SnGe₆Si (space group Cm), neutral V(Ge) defect (site 1 of 12), 32-atom supercell, referenced to the pure elements
functional: PET-OMat-S (machine-learned potential)
formation energy: 1.86 eV

Sr₂SnO₄ (space group Cmce), Ta(Sr) defect, sublattice concentration 1/8
functional: rMS-RPBEl
remark: doubtful: it includes the strain energy of another functional's geometry
substitution energy: 2.34 eV

Co₈N (space group Fm-3m), P(N) defect, sublattice concentration 1/4
functional: r2SCAN+rVV10
density of states within about 0.4 eV of the Fermi level: 0.871 states/eV per atom
spin polarisation near the Fermi level: -67.31 %
net spin moment of the cell: 54.23 μB
largest spin moment on one atom: 2.108 μB

Sc₂I₃ (space group C2/m), Ti(Sc) defect (4-fold site), 25% Ti doping
functional: r2SCAN+D3(BJ)
lattice constant a: 18.29 Å
lattice constant b: 3.809 Å
lattice constant c: 10.26 Å
mean distance from the doped site to its 4 nearest neighbours: 2.802 Å
change in volume per atom: -3.313 %

SrHfP₂O₈ (space group C2/m), neutral V(O) defect (site 1 of 3), calculated in a cell of 36 atoms
functional: hybrid DFT (HSE06)
computed widest gap near the Fermi level: 5.124 eV
computed gap between filled and empty levels: 5.124 eV

BiInMn₂O₆ (space group R3), Co(Mn) defect (site 1 of 2), sublattice concentration 1/8
functional: DFT (r2SCAN)
remark: doubtful: the run may have ended in a false, metastable or unconverged electronic or spin state
net spin moment of the cell: 28 μB

1T-PdSe₂ (space group P-3m1), Ni(Pd) defect, sublattice concentration 1/9
functional: DFT (PBEsol)
remark: doubtful: it includes the strain energy of another functional's geometry
substitution energy: 0.11 eV

minium (Pb₃O₄), Cu(Pb) defect (3-fold site), sublattice concentration 1/12
functional: DFT-LDA
remark: doubtful: the run may have ended in a false, metastable or unconverged electronic or spin state
net spin moment of the cell: 0.000 μB
largest spin moment on one atom: 0.000 μB

Sn3O4 (space group P21/c)
functional: optB88-vdW
computed widest gap near the Fermi level: 1.926 eV
computed gap between filled and empty levels: 1.926 eV
experimental value: Sn3O4 (P21/c): band gap 2.61 eV (nanostructure, diffuse reflectance)

PdCu₆Zn (space group P-6m2), Sn(Zn) defect, sublattice concentration 1/6
functional: optB88-vdW
remark: doubtful: it includes the strain energy of another functional's geometry
substitution energy: 0.75 eV

Co₅NiAl₆ (space group P2/m)
functional: DFT (r2SCAN)
lattice constant a: 6.345 Å
lattice constant b: 2.826 Å
lattice constant c: 8.015 Å
density: 6.287 g/cm³
mean distance to the nearest neighbour: 2.443 Å
β of the conventional cell: 108.7 °

MoWVSe₆ (space group Cm)
functional: vdW-DF2
magnetic moment: 0.08 μB per atom